Simulation summary

Formula & Symmetry & System & Functional & Result & experimental value \\
\hline
ZnCa₂N₂ & #139 & under uniaxial strain of +1.2% in the [110] direction & GGA-PBE & lattice parameter along the a axis 3.612 Å; lattice parameter c 12.56 Å; ρ_calc 3.517 g cm⁻³; average nearest-neighbor distance 2.059 Å; shortest center-to-vertex distance in the Ca coordination polyhedron 2.390 Å; largest Ca–ligand distance in the first coordination shell 2.582 Å & unstrained ZnCa2N2 (I4/mmm): a = 3.583, c = 12.658 Å \\
NbTaSe₃ & #11 & - & GGA-PBE & lattice parameter along the a axis 6.651 Å; b-axis length 3.434 Å; lattice parameter c 9.262 Å; ρ_calc 8.271 g cm⁻³; average nearest-neighbor distance 2.585 Å; conventional unit cell angle β 104.2 deg & - \\
TiZr₃O₆Te₂ & #6 & +1.6% biaxial strain parallel to (010) & r²SCAN & lattice parameter along the a axis 6.244 Å; b-axis length 3.606 Å; lattice parameter c 9.271 Å; ρ_calc 5.374 g cm⁻³; average nearest-neighbor distance 2.136 Å; shortest center-to-vertex distance in the Te coordination polyhedron 2.721 Å & - \\
AlSr₃As₃ & #64 & under uniaxial strain of -1.5% in the [100] direction & r²SCAN & lattice parameter along the a axis 18.93 Å; b-axis length 6.632 Å; lattice parameter c 12.77 Å; ρ_calc 4.265 g cm⁻³; average nearest-neighbor distance 2.758 Å; shortest center-to-vertex distance in the Sr coordination polyhedron 3.128 Å & AlSr3As3 (Cmce): a = 19.149 Å (single crystal, 200 K, single-crystal X-ray diffraction, on the paper's own axes); unstrained AlSr3As3 (orthorhombic): density 4.29 g/cm³ (200 K, from X-ray cell) \\
Li2InSi & P63/mmc & at 2 GPa & GGA-PBEsol & lattice parameter along the a axis 4.423 Å; lattice parameter c 8.776 Å; ρ_calc 3.503 g cm⁻³; average nearest-neighbor distance 2.724 Å & - \\
Ta2NbGe6 & C222 & +3% biaxial strain in the (010) plane & GGA-PBEsol & lattice parameter along the a axis 5.085 Å; b-axis length 8.439 Å; lattice parameter c 6.955 Å; ρ_calc 9.910 g cm⁻³; average nearest-neighbor distance 2.721 Å; shortest center-to-vertex distance in the Ta coordination polyhedron 2.731 Å & - \\
Ta₂LiAgO₆ & #65 & at p = 12 GPa & GGA-PBE & lattice parameter along the a axis 7.581 Å; b-axis length 7.636 Å; lattice parameter c 3.919 Å; ρ_calc 8.384 g cm⁻³; average nearest-neighbor distance 2.052 Å; shortest center-to-vertex distance in the Ag coordination polyhedron 2.412 Å & - \\
Nb8Al2C3N3 & P-3m1 & - & GGA-PBE & lattice parameter along the a axis 3.119 Å; lattice parameter c 24.37 Å; ρ_calc 7.078 g cm⁻³; average nearest-neighbor distance 2.268 Å; shortest center-to-vertex distance in the Nb coordination polyhedron 2.145 Å; largest Nb–ligand distance in the first coordination shell 2.268 Å & - \\
L12 Al₃Y & - & - & GGA-PBEsol & lattice parameter along the a axis 4.221 Å; ρ_calc 3.749 g cm⁻³; average nearest-neighbor distance 2.985 Å & Al3Y (phase not stated): density 3.613 g/cm³ (X-ray density) \\
Bi₂O₂ClBr & - & sheet & GGA-PBEsol & lattice parameter along the a axis 3.866 Å; b-axis length 7.727 Å; average nearest-neighbor distance 2.572 Å; out-of-plane distance between the outermost atoms 5.693 Å & - \\
SnPb₃Te₄ & #123 & - & GGA-PBE & lattice parameter along the a axis 4.614 Å; lattice parameter c 13.09 Å; ρ_calc 7.453 g cm⁻³; average nearest-neighbor distance 3.249 Å; shortest center-to-vertex distance in the Sn coordination polyhedron 3.228 Å; largest Sn–ligand distance in the first coordination shell 3.263 Å & - \\
Zr₂S₃Se & #156 & - & PBE+D3(BJ) & lattice parameter along the a axis 3.658 Å; lattice parameter c 11.72 Å; ρ_calc 4.371 g cm⁻³; average nearest-neighbor distance 2.574 Å & - \\
MoW₂NbSe₈ & #44 & +0.75% biaxial strain parallel to (010) & PBE+D3(BJ) & lattice parameter along the a axis 3.341 Å; b-axis length 25.16 Å; lattice parameter c 5.791 Å; ρ_calc 8.105 g cm⁻³; average nearest-neighbor distance 2.546 Å; shortest center-to-vertex distance in the Se coordination polyhedron 2.541 Å & - \\
Ni₂PI & #8 & - & GGA-PBE & lattice parameter along the a axis 6.522 Å; b-axis length 3.714 Å; lattice parameter c 6.113 Å; ρ_calc 6.250 g cm⁻³; average nearest-neighbor distance 2.316 Å; conventional unit cell angle β 99.02 deg & - \\
wurtzite CdS & P63mc & - & GGA-PBE & lattice parameter along the a axis 4.200 Å; lattice parameter c 6.836 Å; ρ_calc 4.594 g cm⁻³; average nearest-neighbor distance 2.568 Å & a = 4.14, c = 6.75 Å (wurtzite), density 4.82 g/cm³ (300 K) \\
Ge₂ZrTiO₆ & #123 & at p = 8 GPa & GGA-PBE & lattice parameter along the a axis 3.966 Å; lattice parameter c 7.852 Å; ρ_calc 5.113 g cm⁻³; average nearest-neighbor distance 2.089 Å; shortest center-to-vertex distance in the Ge coordination polyhedron 2.685 Å; largest Ge–ligand distance in the first coordination shell 2.900 Å & - \\